DFT results

Experiment gives unstrained Zn3V2O8 (Cmce) a band gap of 2.96 eV (powder, UV-vis absorption edge with integrating sphere). Within DFT (LDA), Zn₃V₂O₈ (zinc orthovanadate) (space group R-3m, #166) (-1% biaxial strain in the (0001) plane) is found to have a theoretical band gap of 2.76 eV.
Hg₃BeTe₃S (space group R3m, #160) was studied in DFT-HSE06, where its theoretical band gap equals 0.97 eV.
Au2Al2SeTe3 (space group C2) was studied in SG4, where its theoretical band gap equals 0.17 eV.
Within GLLB-SC, NaScS2 (space group R-3m) (-3% uniaxial strain along [11-20]) is found to have a theoretical band gap of 2.93 eV.
As measured, unstrained RuAl (Pm-3m) has a band gap of 0 eV (metallic, no gap). Within HISS+SOC, B2 ruthenium aluminide (space group Pm-3m, #221) (+0.8% biaxial strain in the (110) plane) is found to have a theoretical band gap of 0.00 eV.
Within HISS, In₅BiS₂Te₇ (space group Cm, #8) (on the lattice of BiSb5S2Te7) is found to have a theoretical band gap of 0.74 eV.
Pt₄WTi₅ (space group P4/mmm, #123) was studied in vdW-DF3-opt2, where its theoretical band gap equals 0.00 eV.
In₂SrBa₂As₄ (space group C2/m, #12) (+1.6% biaxial strain in the (001) plane) was studied in Hartree-Fock, where its theoretical band gap equals 5.57 eV.